First-principles data

Crystal & Space group & Case & Theory & Remark & Volume [Å³ per atom] & measured \\
\hline
Sn$_3$Ge$_3$Se$_3$TeS$_2$ & Amm2 & at a pressure of 0.5 GPa & CHGNet 0.3.0 (machine-learned potential) & doubtful: it relaxed to a cell whose proportions differ from the given one's by over 8% & 26.1 & - \\
In$_2$NP & R3m & - & PET-OMAD-S (machine-learned potential) & - & 20.1 & - \\
AuBiNF & P3m1 & - & PBE+D3(BJ) & - & 18.7 & - \\
In$_2$B$_4$N$_3$P$_3$ & Amm2 & at a pressure of 6 GPa & PBE+D3(BJ) & - & 13.2 & - \\
ZnS & P6222 & - & PBEsol & - & 17.4 & ZnS (4-layer polytype, P63mc): volume = 19.81 Å³/atom (diffraction) \\
La$_2$Pd$_2$ZnSn & Pc & - & PET-OMAD-S (machine-learned potential) & - & 23.0 & - \\
ordered Sn$_{0.25}$Si$_{0.75}$O$_2$ & P2/m & - & MACE-MPA-0 (machine-learned potential) & - & 9.1 & - \\
Eu$_2$Ag$_3$TaN$_4$ & C2/c & - & PBE+U & - & 18.2 & - \\